Calculated properties

compound & symmetry & case & functional & result & lab value \\
\hline
AgInSe₂ & R-3m, no. 166 & Cu-on-Ag substitution (Cu(Ag)), 1 in 7 & DFT-PBEsol & density of states within about 0.4 eV of the Fermi level 0.383 states/eV per atom & - \\
rock-salt TiC & Fm-3m, no. 225 & Ge-on-Ti substitution (Ge(Ti)), 1 in 16 & DFT-r2SCAN & lattice constant a 4.330 Å; mean distance from the doped site to its 6 nearest neighbours 2.165 Å; change in volume per atom 0.145 % & - \\
CdZnGe2As4 & I-4 & Si substituting for Ge (site 2 of 2), 1 in 8 & MACE-MPA-0 (machine-learned potential) & substitution energy -0.1 eV & - \\
Sc2Pd2Ge & C2/c & - & PET-OMat-S (machine-learned potential) & volume 18 Å³ per atom & - \\
InAlPSb & P2₁/m, no. 11 & neutral antisite P on the Sb sublattice (P(Sb)), 32-atom cell & MS0 & density of states within about 0.4 eV of the Fermi level 0.261 states/eV per atom & - \\
BaCaCdAs₂ & Cmc2₁, no. 36 & (010) face, 8.8 Å film & BLYP & ionization energy 2.3 eV & - \\
WCoPt₂ & I4/mmm, no. 139 & - & EAM (force field) & elastic constant C44 85.59 GPa; Poisson's ratio (Hill average) 0.408; longitudinal speed of sound in a polycrystal 4.100 km/s; transverse speed of sound in a polycrystal 1.619 km/s; elastic Debye temperature 223.6 K & - \\
β-Li₃TaO₄ & - & Pt-on-Li substitution (Pt(Li)) (site 3 of 3), 1 in 12 & B1WC & computed widest gap near the Fermi level 1.880 eV; computed gap between filled and empty levels 1.880 eV; net spin moment of the cell 1 μB; largest spin moment on one atom 0.687 μB & undoped Li3TaO4 (C2/c): smallest direct gap 4.85 eV (diffuse reflectance) \\